hybrid DFT (HSE06) gives tetragonal strontium peroxide (I4/mmm, #139) a volume of 14 Å³/atom. Experiment gives it a volume of 13.76 Å³/atom (diffraction).

DFT (r2SCAN) gives cubic AlO6OsPb2 (Fm-3m, #225) a volume of 12 Å³/atom.

r2SCAN+rVV10 gives tetragonal Re5S2Ta8W3 (P4mm, #99) a volume of 16 Å³/atom.

DFT (PBE) predicts that CsCl-type BeCo has a volume of 9 Å³/atom. Measurements on it find a volume of 8.85 Å³/atom (diffraction).